- zircon-type lutetium phosphate, -1.5% uniaxial strain along [001]: HSE06 computed smallest direct gap 8.124 eV [experiment: unstrained LuPO4 (I41/amd): band gap = 8.27 eV (approximate)]
- Cu2BeBrCl3 (Cm), -0.8% biaxial strain in the (010) plane: BLYP computed smallest direct gap 2.023 eV
- KTlO2 (P-3m1): DD-r2SCANH computed smallest direct gap 2.778 eV
- Zn5MgS3Se3 (P3m1), on the lattice of CdZn5S3Se3: PBEsol+D3 computed smallest direct gap 1.587 eV
- InLiCs2F6 (P-3m1): optB88-vdW computed smallest direct gap 5.346 eV
- W2CdBaO8 (I-4m2): r2SCAN+rVV10 computed smallest direct gap 3.825 eV
- AlZnAsS (R3m), on the lattice of ZnAlPS: PBEsol computed smallest direct gap 1.316 eV
- In4GaP5 (I-4): PBEsol computed smallest direct gap 0.761 eV [experiment: Ga0.2In0.8P (alloy, F-43m): band gap = 1.54 eV (single crystal, 300 K, direct, absorption)]
- Be2Cd3STe4 (R3m): AM05 computed smallest direct gap 0.630 eV
- CoAuS2 (R-3m): HSE06 computed smallest direct gap 2.668 eV, hole mass (harmonic mean over directions) 0.520 m_e
- Li3MoO3F3 (R3), at 6 GPa: DD-r2SCANH computed smallest direct gap 7.618 eV
- BiNaK2 (P6_3/mmc): optB88-vdW (remark: doubtful: the gap is so narrow that the bands may be crossed or inverted) computed smallest direct gap 0.041 eV
- tetragonal lead titanate (P4mm), +1% biaxial strain in the (110) plane: HSE06 computed smallest direct gap 4.028 eV
- δ-gallium selenide (P6_3mc), +2% uniaxial strain along [11-20], other dimensions held: GW (G₀W₀@PBEsol) computed smallest direct gap 1.653 eV [experiment: GaSe (P63mc): band gap = 3.5 eV (film, 1 layer, 77 K, scanning tunnelling spectroscopy)]
- ilmenite zinc metastannate, -3% biaxial strain in the (0001) plane: HSE06 computed smallest direct gap 3.619 eV [experiment: unstrained ZnSnO3 (R-3): optical gap = 3.7 eV (at an unstated temperature, by optical absorption)]
- boron tribromide (P6_3/m): DD-PBE0 computed smallest direct gap 7.298 eV
- In4Al3As2P5 (R3m): LAK computed smallest direct gap 1.597 eV
- YHBrI (P6_3mc), at 2 GPa: vdW-DF-cx computed smallest direct gap 3.179 eV
- ordered Zn0.5Cd0.5SnP1.5As0.5 (P1), +1% biaxial strain in the (001) plane: DD-r2SCANH computed smallest direct gap 1.089 eV
- ordered Cs0.5Rb0.5VN2 (F-43m), -1% uniaxial strain along [110]: DD-RSH-CAM computed smallest direct gap 1.388 eV
- Sn2Zn3SiP6 (C2): vdW-DF-C09 computed smallest direct gap 0.705 eV
- CuHg2InSe4 (I-4): HSE06 computed smallest direct gap 0.293 eV
- NbTaSr2O7 (Cm), -4.5% biaxial strain in the (001) plane, other dimensions held: B1WC computed smallest direct gap 5.812 eV
- Ga7AlTe8 (P3m1), on the lattice of Ga7AlSe8: HSE06+D3(BJ) computed smallest direct gap 2.698 eV